Compound & Symmetry & Method & V/N [Å³ per atom] & expt. \\
\hline
VSb4O12 & P1 & r2SCAN+U & 12.0 & - \\
LaGaTe2 & P21/m & r2SCAN+rVV10 & 29.4 & - \\
LaHg3 & P63/mmc & r2SCAN meta-GGA & 25.9 & - \\
Sb8Se3 & R-3m & r2SCAN+rVV10 & 29.3 & - \\
sulvanite (Cu3VS4) & - & r2SCANh & 19.6 & volume 19.59 Å³/atom (diffraction) \\
SrCo3O6 & Cmcm & r2SCAN meta-GGA & 11.8 & - \\
Mn3(AsO4)2 & P21/c & r2SCAN+U & 13.2 & volume 13.01 Å³/atom (293 K, diffraction) \\
Ca2As3 & P2/c & r2SCAN meta-GGA & 24.1 & - \\